First-principles data

We ran BLYP on MnCu6La4S10 (P-1) (remark: in its own antiferromagnetic order) and found that its magnetic moment is 0.00 μB per atom.
In experiments on InI (Cmcm), the electronic permittivity is 7.7. We ran r2SCAN+rVV10 on InI (Cmcm) and found that its optical permittivity ε_opt is 9.18.
When Ga5Y3O12 (Ia-3d) is measured, the Debye temperature is 585 K (garnet, from elastic constants). We ran rev-vdW-DF2 on yttrium gallium garnet (Ga5Y3O12) and found that its longitudinal velocity of sound is 6.92 km/s, its transverse sound speed cT is 3.82 km/s and its T_Debye is 557 K.
Measurements on ZrCl2 (phase not stated) find a formation enthalpy of -1.734 eV/atom (298.15 K). When 3R-ZrCl2 (R3m) is calculated with optB86b-vdW, the enthalpy of formation is -1.92 eV/atom.
As measured, PdGd (Cmcm) has a formation enthalpy of -165 kJ/mol (298 K, high temperature calorimetry). When PdGd (Cmcm) is calculated with GGA-PBEsol, the enthalpy of formation is -0.85 eV/atom.
Measurements on ScLaO3 (Pnma) find a band gap of 6.0 eV (onset of optical conductivity). We ran vdW-DF3-opt2 on orthorhombic perovskite ScLaO3 and found that its calculated Eg^dir is 3.92 eV.
As measured, NaCl (Fm-3m) has a C44 of 12.87 GPa (cubic, single crystal, 298 K) and a C66 of 12.8 GPa (single crystal). When rock-salt NaCl (Fm-3m) is calculated with vdW-DF2, the C33 is 55.3 GPa, the C44 is 13.2 GPa and the C66 is 13.2 GPa.
We ran revPBE+D3 on spinel CuRh2S4 (Fd-3m) and found that its enthalpy of formation is -0.48 eV/atom.
As measured, CdTeO3 (amorphous) has a formation enthalpy of -618 kJ/mol. We ran GGA-PBEsol on beta-CdTeO3 and found that its enthalpy of formation is -1.14 eV/atom.
In the lab, Ru2MnGe (Fm-3m) shows an ordered moment of 3.8 μB (for Mn, neutron diffraction). We ran HSE on Ru2MnGe (Fm-3m) and found that its μ_spin(Mn) is 3.78 μB.
Experiment gives ScAl3 (Pm-3m) a = 4.1 Å (Cu3Au type). We ran optB86b-vdW on L12 ScAl3 (Pm-3m) and found that its lattice parameter a is 4.090 Å.
When orthorhombic Ag8SiS6 is calculated with HSE06+D3, the enthalpy of formation is -0.28 eV/atom.
As measured, DyAs (Fm-3m) has a volume of 24.14 Å³/atom (diffraction). When DyAs (Fm-3m) is calculated with DFT-LDA, the volume is 22.8 A^3/atom.
Measurements on AgCd2GaS4 (Pmn21) find a band gap of 2.28 eV (single crystal, 297 K, optical absorption edge). We ran G0W0 from PBE on AgCd2GaS4 (Pmn21) (on the r2SCAN structure) and found that its calculated Eg^dir is 2.13 eV.
When BaGd2ZnO5 (Pnma) is calculated with PBE+D3, the magnetic moment is 0.00 μB per atom.
In experiments on ZnEu2Ge2OS6 (P-421m), a = 9.397, c = 6.159 Å (powder XRD). When ZnEu2Ge2OS6 (P-421m) is calculated with r2SCAN+D4, the lattice parameter a is 9.330 Å and the c lattice constant is 6.120 Å.